{"formula": "trigonal Ba2H6Zn", "sg": "P-3m1", "case": "under biaxial strain of +1.2% in the (0001) plane", "xc": "DFT-HSE06", "calculated Eg (direct) [eV]": 2.586}
{"formula": "rhombohedral iridium trifluoride", "sg": "R-3c", "xc": "DFT-PBEsol", "formation enthalpy [eV atom⁻¹]": -1.2, "expt.": "formation enthalpy = -1013 kJ/mol for Ir2F6 (0 K)"}
{"formula": "orthorhombic CN2Ta3", "sg": "Ima2", "xc": "DFT-HSE06", "near-Fermi-level density of states (DOS, window half-width ≈ 0.4 eV) [states/eV per atom]": 0.162}
{"formula": "HfRuIrSi2", "sg": "I-4m2", "xc": "DFT-r2SCAN", "lowest optical phonon frequency at Γ (imaginary shown as negative) [cm^-1]": 70.86}